Computed values

With LDA, we obtain for KCa2InCl6 (R3) a mean atomic volume of 27.4 Å³ per atom.
With GFN1-xTB (tight binding), we obtain for GeSi<sub>5</sub>N<sub>8</sub> (F-43m, No. 216) a mean atomic volume of 9.2 Å³ per atom.
Calculations on Mg<sub>2</sub>GeSiN<sub>4</sub> (I-4, No. 82) with PBEsol yield a mean atomic volume of 11.2 Å³ per atom.
Calculations on Sr<sub>2</sub>PdO<sub>4</sub> (Cmmm, No. 65) with r2SCAN yield a mean atomic volume of 16.7 Å³ per atom.
With rSCAN, we obtain for inverse perovskite Ca<sub>3</sub>SnO (+0.75% equibiaxial strain in (111)) a mean atomic volume of 22.7 Å³ per atom. When unstrained Ca3SnO (Pm-3m) is measured, the volume is 22.59 Å³/atom (diffraction).
With PBEsol, we obtain for Ti<sub>3</sub>NbC (Pm-3m, No. 221) a mean atomic volume of 14.6 Å³ per atom.
Calculations on K2TlVSe4 (I-42m) with r2SCAN yield a mean atomic volume of 30.6 Å³ per atom.
With r²SCAN+rVV10, we obtain for MgNiCu (Imma, No. 74) a mean atomic volume of 13.3 Å³ per atom.
Calculations on Tl<sub>2</sub>Ga<sub>2</sub>Se<sub>3</sub>Te (R3m, No. 160) (+2.4% equibiaxial strain in (0001)) with BEEF-vdW yield a mean atomic volume of 33.7 Å³ per atom.
With MACE-MPA-0 (machine-learned potential), we obtain for Ga4AlP4Sb (Imm2) (-1% biaxial strain in the (001) plane) a mean atomic volume of 22.2 Å³ per atom.
With BEEF-vdW, we obtain for ZrPtS<sub>4</sub> (C2/m, No. 12) (remark: doubtful: it relaxed to a cell whose proportions differ from the given one's by over 8%) a mean atomic volume of 23.0 Å³ per atom.
Calculations on In<sub>2</sub>AlGa<sub>3</sub>As<sub>6</sub> (P1, No. 1) with SOGGA11 yield a mean atomic volume of 24.7 Å³ per atom.
Calculations on NbNiCu<sub>2</sub> (Pmmn, No. 59) with r2SCAN yield a mean atomic volume of 12.8 Å³ per atom.
With HSE06, we obtain for RhPdZnAl (P4mm) (+3% uniaxial strain along [110]) a mean atomic volume of 13.8 Å³ per atom.
With r2SCAN, we obtain for KPbIrH<sub>6</sub> (P3m1, No. 156) a mean atomic volume of 13.2 Å³ per atom.
With PBEsol, we obtain for InBP<sub>2</sub> (R3m, No. 160) (+2.4% [1-100] uniaxial strain) a mean atomic volume of 18.1 Å³ per atom.
With PBEsol, we obtain for GdGaO<sub>3</sub> (R3c, No. 161) a mean atomic volume of 11.2 Å³ per atom.
Calculations on Mg<sub>3</sub>Ga<sub>2</sub>O<sub>6</sub> (R3m, No. 160) with MACE-MPA-0+D3(BJ) (machine-learned potential) yield a mean atomic volume of 11.3 Å³ per atom.
With r²SCAN+rVV10, we obtain for MgLaNi<sub>2</sub>P<sub>2</sub> (P-3m1, No. 164) a mean atomic volume of 15.8 Å³ per atom.
With SCAN+rVV10, we obtain for CsKBrI (R3m) (+2% uniaxial strain along [0001]) a mean atomic volume of 45.0 Å³ per atom.
With PBEsol, we obtain for Pd<sub>5</sub>GeP (P4/mmm, No. 123) a mean atomic volume of 14.6 Å³ per atom.
With PBEsol, we obtain for Li<sub>2</sub>ZnSi (F-43m, No. 216) a mean atomic volume of 13.3 Å³ per atom. Experimentally, Li2ZnSi (P-3m1) has a volume of 16.06 Å³/atom (diffraction).
With r²SCAN+D3(BJ), we obtain for TaNbAgCl12 (P1) a mean atomic volume of 25.3 Å³ per atom.
Calculations on InGa3Al2As6 (Cm) with PBEsol yield a mean atomic volume of 23.6 Å³ per atom.